First-principles data

Q: What does rev-vdW-DF2 give for PbGe2SnTe5 (P3m1)?
A: The volume is 30 Å³ per atom.

Q: What does GFN1-xTB (tight binding) give for In7N2P3As2 (Imm2)?
A: The volume is 24 Å³ per atom.

Q: What does DFT-PBE give for Zn4SnGeSi2N8 (P1) (-2% uniaxial strain along [100])?
A: The volume is 12 Å³ per atom.

Q: What does DFT-PBE give for LiBaGaF6 (P312)?
A: The volume is 15 Å³ per atom.

Q: What does PET-OMat-S (machine-learned potential) give for Al₂InN₃ (P3̄m1, no. 164) (+1% isotropic strain within the (0001) plane)?
A: The volume is 10 Å³ per atom.

Task: estimate the MACE-MPA-0+D3(BJ) (machine-learned potential) result for CdSnO₃ (R32, no. 155) (+3% isotropic strain within the (112̄0) plane).
Answer: volume 13 Å³ per atom

Q: What does DFT-PBE give for InAlPSb (P3m1, no. 156) (-2.4% isotropic strain within the (101̄0) plane)?
A: The volume is 27 Å³ per atom.

Task: estimate the DFT (r2SCAN) result for AlSnTe2 (P4/mmm).
Answer: volume 29 Å³ per atom

Q: What does DFT-PBEsol give for Na₃Bi (Fm3̄m, no. 225)?
A: The volume is 27 Å³ per atom.

Q: What does PBE+D3 give for Bi2S3 (R-3m)?
A: The volume is 26 Å³ per atom.
In the lab, Bi2S3 (Pnma) shows a volume of 25.35 Å³/atom (diffraction).

Q: What does DFT (LDA) give for ordered Hf₀.₇₅Zr₀.₂₅Se₂ (C2/m, no. 12)?
A: The volume is 24 Å³ per atom.

Task: estimate the PET-OMAD-S (machine-learned potential) result for CaSn₃Se₂S₂ (P4/mmm, no. 123) (-1% isotropic strain within the (001) plane).
Answer: volume 24 Å³ per atom

Q: What does optB88-vdW give for Zn₆SSe₃Te₂ (P3m1, no. 156) (4.5 GPa)?
A: The volume is 23 Å³ per atom.

Task: estimate the PW91 result for RbLaCuO3 (Imm2) (at 4 GPa).
Answer: volume 15 Å³ per atom

Q: What does PET-OMat-S+D3(BJ) (machine-learned potential) give for ordered Mo₀.₅W₀.₅S₂ (P6̄m2, no. 187) (-0.5% isotropic strain within the (0001) plane)?
A: The volume is 17 Å³ per atom.

Q: What does DFT-PBE give for HfSiO₄ (F4̄3m, no. 216)?
A: The volume is 23 Å³ per atom.
Experimentally, HfSiO4 (I41/amd) has a volume of 10.73 Å³/atom (diffraction).

Task: estimate the PET-MAD-S 1.6 (machine-learned potential) result for SnGe₄Si₇ (Cm, no. 8) (+2.25% [010] uniaxial strain).
Answer: volume 22 Å³ per atom

Q: What does PET-MAD-S 1.6 (machine-learned potential) give for cubic ScB₁₂?
A: The volume is 8 Å³ per atom.
As measured, it has a volume of 7.80 Å³/atom (diffraction).

Q: What does DFT-PBEsol give for BC8 Sn?
A: The volume is 31 Å³ per atom.
In the lab, Sn (I41/amd) shows a volume of 27.06 Å³/atom (298 K, diffraction).

Task: estimate the DFT-PBEsol result for Sr2RhO4 (I4/mmm) (at 15 GPa).
Answer: volume 12 Å³ per atom

Q: What does optB88-vdW give for Au3CuSn4 (C2/m) (+1% biaxial strain in the (001) plane)?
A: The volume is 23 Å³ per atom.

Q: What does DFT-PBE give for cubic PbZrO₃ (Pm3̄m, no. 221)?
A: The volume is 15 Å³ per atom.
In experiments on PbZrO3 (Pbam), the volume is 14.25 Å³/atom (300 K, diffraction).

Task: estimate the MACE-MPA-0 (machine-learned potential) result for CaMg₄Hf (P6̄m2, no. 187).
Answer: volume 25 Å³ per atom

Task: estimate the rigid-ion Morse (force field) result for rutile GeO₂ (P4₂/mnm, no. 136).
Answer: volume 9 Å³ per atom
Measurements on GeO2 (P42/mnm) find a volume of 9.26 Å³/atom (diffraction).

Q: What does DFT-PBEsol give for HfTiO4 (P-4m2)?
A: The volume is 10 Å³ per atom.

Task: estimate the DFT-PBEsol result for PdSeS (P2₁/c, no. 14) (-1.6% isotropic strain within the (010) plane).
Answer: volume 20 Å³ per atom

Q: What does DFT-PBE give for CsTlCl3 (Fm-3m) (+1% uniaxial strain along [111])?
A: The volume is 36 Å³ per atom.

Task: estimate the revTPSS result for CaCdSn₂ (P4/mmm, no. 123) (-1.2% isotropic strain within the (001) plane).
Answer: volume 25 Å³ per atom

Q: What does DFT-PBE give for Cd₂Zn₃Se₄Te (Imm2, no. 44) (-3% isotropic strain within the (001) plane)?
A: The volume is 26 Å³ per atom.

Q: What does PET-OMat-S (machine-learned potential) give for W2Ni3Co3 (Amm2)?
A: The volume is 12 Å³ per atom.

Q: What does PET-OMat-S (machine-learned potential) give for BaLa₂ZrO₆ (P2₁/c, no. 14)?
A: The volume is 18 Å³ per atom.

Task: estimate the rigid-ion Morse (force field) result for ordered Mg₀.₂Zn₀.₈O (I4̄m2, no. 119).
Answer: volume 12 Å³ per atom